Calculated properties

Formula	Space group	System	Functional	Remark	Theoretical bandgap [eV]	experiment
gallium phosphide (GaP)	-	(110) surface slab, around 8 angstroms thick, outermost phosphorus swapped out for arsenic	HSE06 hybrid DFT	-	1.6	-
ordered GaTe0.5Se0.5	R3m, #160	ultrathin sheet, 3 monolayers	GLLB-SC	-	1.1	GaTe0.5Se0.5 (alloy, monoclinic, C2/m): band gap 1.8 eV (nanostructure, photoluminescence)
Ba1 Cu1(10-10) surface	P6_3/mmc, #194	slab thickness = 11.6 Å	GGA-PBE	-	0.0	-
As1 B5 Ga1 Sb5	Cm, #8	-	r2SCAN meta-GGA	-	0.0	-
Lu3 Nb1 O7	Cmcm, #63	-	HSE06@PBE	-	4.8	Lu3 Nb1 O7 (alloy, Fm-3m): band gap 3.8 eV (absorption edge in optical transmission)
platinum digermanide (PtGe2)	Pnnm, #58	(010) facet, slab thickness = 12.4 Å	RPBE	-	0.0	bulk PtGe2 (Pnnm): band gap 0 eV (metallic, no gap)
LuRh3B2	P6/mmm	-	WC	-	0.0	-
Al2 As1 In1 P2(11-20) surface	P3m1, #156	slab thickness = 8.0 Å	PBE0@PBE	-	2.7	-
ordered Sn0.5Si0.5O2	C222_1, #20	-	GGA-PBEsol	-	3.0	-
Hg2 S1 Se2 Te2 Zn3	Cm, #8	-	GGA-PBEsol	-	0.0	-
Ge1 N2 O1 Si1(001) surface	P2_1, #4	slab thickness = 9.6 Å	DFT-LDA	-	2.7	-
OI-hafnium oxide(001) surface	-	slab thickness = 10.1 Å	vdW-DF-C09	-	3.3	bulk HfO2 (phase not stated): band gap 5.9 eV
Bi1 Ge1 Sb1 Te4	Pm, #6	ultrathin sheet, 1 ML	HSE06@PBE	-	0.7	bulk Bi1 Ge1 Sb1 Te4 (trigonal, R-3m): band gap 0.2 eV
Nb1 O8 Sn2 V1	Immm, #71	-	DFT-LDA	-	0.0	-
GaBN2	R3m	-	HSE06@PBE	-	4.1	-
SnSi3	P3m1	-	r2SCAN meta-GGA	doubtful: the gap is so narrow that the bands may be crossed or inverted	0.1	-
trigonal Te	P3121	(0001) surface, 8.0 Å film	WC	-	0.0	bulk Te (P3221): band gap 0.33 eV
chalcopyrite magnesium germanium arsenide	-	-	HSE06 hybrid DFT	-	1.3	-
As2 B1 Ga1	R3m, #160	-	PBE+D3(BJ)	-	0.2	-
rutile tin dioxide(100) surface	-	slab thickness = 9.7 Å	HSE06 hybrid DFT	-	2.9	bulk SnO2 (rutile, P42/mnm): band gap 3.5 eV
Ca1 Co2 Ge2(101) surface	I4/mmm, #139	slab thickness = 7.4 Å	optB86b-vdW	-	0.0	-
ordered MgS0.75Te0.25(11-20) surface	P3m1, #156	slab thickness = 8.3 Å	GGA-PBEsol	-	2.5	-
ZrCuSn2	P4/nmm	(100) surface, 6.2 Å film	vdW-DF-C09	-	0.0	-
cubic potassium hexabromoplatinate(IV)	Fm-3m, #225	-	HSE06@PBE	-	2.1	-
ordered Sn0.5Si0.5C	P6_3mc, #186	-	PBE0@PBE	-	3.1	-
ordered Ge0.5Si0.5O2(100) surface	Cmmm, #65	slab thickness = 12.1 Å	HSE06 hybrid DFT	-	4.7	-
Ag1 Li2 Nb1 S4	P-42m, #111	-	GW (G0W0 from PBE)	-	3.8	-
GeSiCSn	P3m1	(11-20) surface, 7.4 Å film	rev-vdW-DF2	-	0.3	-
TaNb	-	(010) film, about 14 Å thick ({110} on the underlying cubic axes), with Hf for the outermost Nb	LDA (VWN)	-	0.0	-
CuAl2-type iron distannide(101) surface	-	slab thickness = 8.1 Å	DFT-LDA	not the ground state	0.0	-
Cd4 Hf1 Sb4 Sr1	P2/m, #10	-	GGA-PBE	-	0.0	-
alpha-quartz germanium dioxide	-	-	PBE0@PBE	-	6.1	band gap 6.6 eV (hexagonal, quartz type)